Co2Ni4Pt3 in C2/m by r2SCAN+rVV10 → volume 12.4 Å³/atom
Ga<sub>4</sub>N<sub>3</sub>As in P3m1, trigonal, (10-10) biaxial strain, ε = +1.5% by DFT-LDA → density of states within about 0.2 eV of the Fermi level 0.116 states/eV per atom
SrCaZn4Bi4 in C2/m by SevenNet-l3i5 (machine-learned potential) → energy of formation -0.29 eV/atom
BaLaAgS<sub>2</sub>Se in Cmcm, orthorhombic by HSE06 hybrid DFT → computed band gap 2.51 eV
Ti5Nb in P-62m by optB88-vdW (remark: doubtful: it includes the strain energy of another functional's geometry) → energy of formation 0.05 eV/atom
Be2HgZn3O6 in P3m1 by DFT (PBEsol) → energy of formation -1.54 eV/atom
wurtzite InN by vdW-DF2 → volume 17.1 Å³/atom; vs lab value: volume 15.39 Å³/atom (diffraction)
β-Bi<sub>2</sub>Ti<sub>4</sub>O<sub>11</sub>, (001) biaxial strain, ε = +2% by DFT (PBEsol) → volume 12.3 Å³/atom; vs lab value: unstrained Bi2Ti4O11 (C2/m): volume 12.24 Å³/atom (diffraction)
PoGa<sub>2</sub>Se<sub>4</sub> in I4/m, tetragonal by DFT (PBEsol) (remark: without LO-TO splitting) → top optical phonon 280 cm-1
Ra<sub>2</sub>ErMoO<sub>6</sub> in Fm-3m, cubic by DFT (PBEsol) → density of states within about 0.2 eV of the Fermi level 1.015 states/eV per atom, spin polarisation near the Fermi level -87.86 %, largest spin moment on one atom 2.642 μB
Sr4SnS5 in R-3m by HSE06 hybrid DFT (remark: without LO-TO splitting) → top optical phonon 279 cm-1
Ta2MoCO2 in Pm by HSE06 hybrid DFT → density of states within about 0.2 eV of the Fermi level 0.343 states/eV per atom
LaSeF in R-3m, rhombohedral by r2SCAN meta-GGA → computed smallest direct gap 2.956 eV; vs lab value: LaSeF (P4/nmm): band gap 2.3 eV (powder, diffuse reflectance)
SnSiO<sub>4</sub> in I-4, tetragonal, under 2.5 GPa by DD-RSH-CAM → computed band gap 7.65 eV
Heusler MnIr<sub>2</sub>Al in Fm-3m, cubic by vdW-DF2 → volume 14.8 Å³/atom
fluorite-type SrCl<sub>2</sub> in Fm-3m, cubic, (111) biaxial strain, ε = -2.4% by TASK → computed smallest direct gap 7.824 eV; vs lab value: unstrained SrCl2 (Fm-3m): band gap 7.5 eV
Lu<sub>2</sub>Zr<sub>2</sub>Ag in I4/mmm, tetragonal, with the lattice vectors of Sc<sub>2</sub>Zr<sub>2</sub>Ag by rev-vdW-DF2 → density of states within about 0.2 eV of the Fermi level 1.115 states/eV per atom
InTe in Pnnm, orthorhombic by TASK (remark: doubtful: the gap is so narrow that the bands may be crossed or inverted) → computed band gap 0.13 eV; vs lab value: InTe (I4/mcm): band gap 0.22 eV (polycrystal, optical absorption)
LiO<sub>8</sub> in Cm, monoclinic by r2SCAN meta-GGA → shortest distance from Li to its first shell of neighbours 2.030 Å, longest distance from Li to its first shell of neighbours 2.239 Å
NiCu<sub>4</sub> in I4/m, tetragonal by AM05 → density of states within about 0.2 eV of the Fermi level 0.422 states/eV per atom
CdLaAg2 in R-3m by TPSS → density of states within about 0.2 eV of the Fermi level 0.807 states/eV per atom, mean Fermi velocity 4.359 10⁵ m/s
BaVNiP<sub>2</sub> in I-4m2, tetragonal by DFT (PBEsol) → net moment 0.19 μB/atom
MgZr2N in R-3m by LAK (remark: doubtful: it includes the strain energy of another functional's geometry) → energy of formation -0.93 eV/atom
Na<sub>3</sub>Ag<sub>3</sub>Sb<sub>2</sub> in R-3m, rhombohedral by DFT (PBEsol) → volume 25.0 Å³/atom